Simulation summary

When B4PAsSb2 (Pmm2) is calculated with LDA, the volume is 14.7 Å³ per atom. When tetragonal Ti3Cu4 (I4/mmm) is calculated with LDA, the net moment is 0.02 μB per atom. We ran PBEsol on tetragonal Co2TaSi3 (P-4m2) (remark: without LO-TO splitting) and found that its top optical phonon is 375 cm⁻¹. We ran PBEsol on orthorhombic Sr4N2Se (Cmcm) and found that its transverse speed of sound in a polycrystal is 2.448 km/s and its elastic Debye temperature is 284.0 K. We ran HSE06 on orthorhombic In2Te (Cmcm) (-2% (100) biaxial strain) and found that its calculated band gap is 0.00 eV. We ran HSE06 on TeO3 (R-3c) (+1.6% biaxial strain in the (10-10) plane, other dimensions held) and found that its calculated band gap is 2.62 eV. In experiments on unstrained TeO3 (R-3c), the optical gap is 3.1 eV (at an unstated temperature, by diffuse reflectance). When trigonal RbCdYBr6 (P312) is calculated with HSE06, the calculated band gap is 4.55 eV. We ran HSE06 on tetragonal Ba2Sb (I4/mmm) (under uniaxial strain of -1.5% in the [110] direction, other dimensions fixed) (remark: doubtful) and found that its density of states within about 0.2 eV of the Fermi level is 0.384 states/eV per atom.